* Ca3MgSO3 [Amm2]: PBEsol mean electronic relative permittivity 4.333, long-wavelength refractive index (mean over directions) 2.082
* ZrIrRhIn [I-4m2], neutral Rh vacancy, 32-atom cell: r²SCAN+D3(BJ)-ATM+SOC density of states within about 0.4 eV of the Fermi level 0.353 states/eV per atom
* monoclinic Pb₂STe(001) [C2/m], 7.2 Å film: HSE06 ionization energy 4.22 eV
* Ag₄RuY₅, (101) thin film, about 10 Å thick (on the ordered crystal's own axes), with Au for the outermost Ag: MGGAC work function 3.57 eV
* B2NP [Pmc21]: GFN1-xTB (tight binding) calculated widest gap near the Fermi level 2.650 eV, calculated gap between filled and empty levels 2.650 eV
* monoclinic BiAgCa₂Se₄ [P2/m], neutral Ca vacancy (site 2 of 2), 32-atom cell: r2SCAN (remark: doubtful: the moment doesn't fit the electron count, so bands are partly filled on this k-mesh) net spin moment of the cell 0.844 μB, largest spin moment on one atom 0.102 μB
* monoclinic K₂BF₆(010) [Cm], 10.4 Å film: PET-MAD-S 1.6 (machine-learned potential) surface energy 0.18 J/m²
* monoclinic Ru₂Ag₃LiO₆ [C2/m]: PET-OMat-S (machine-learned potential) volume 12.6 Å³ per atom; vs experiment: volume 12.36 Å³/atom (298 K, diffraction)
* orthorhombic Zn₂NiPt₆ [Fmmm], neutral Pt vacancy (next to 1 Ni, 8 Pt and 3 Zn), 27-atom cell, from the pure elements: r2SCAN formation energy 1.35 eV
* orthorhombic TaTe₂Se₂ [Pma2]: HLE17 density of states within about 0.4 eV of the Fermi level 0.311 states/eV per atom
* Ni3Au3Te8 [R-3m], Cu substituting for Au (6-fold site), 1 in 6: HSE06 substitution energy -0.14 eV
* tetragonal Ag₅Sc₄Mg [P4/mmm]: PBEsol (remark: without LO-TO splitting) highest zone-center phonon 233 cm⁻¹
* triclinic LiO₈ [P1̄], Na substitutional on Li, 1 in 4: rVV10 density of states within about 0.4 eV of the Fermi level 0.342 states/eV per atom
* orthorhombic GeO₂(100) [Pnma], 4.8 Å film: LDA ionization energy 7.60 eV
* MgSiO₃ post-perovskite, Bi substitutional on Si, 25% Bi: PBEsol net spin moment of the cell 1 μB, largest spin moment on one atom 0.374 μB
* orthorhombic VAgK₂Se₄ [Fddd], As substitutional on Se, 1 in 16: HSE06 (remark: doubtful: a label or description may not fit the structure that was computed) lattice constant a 13.60 Å, lattice constant b 6.026 Å, lattice constant c 13.52 Å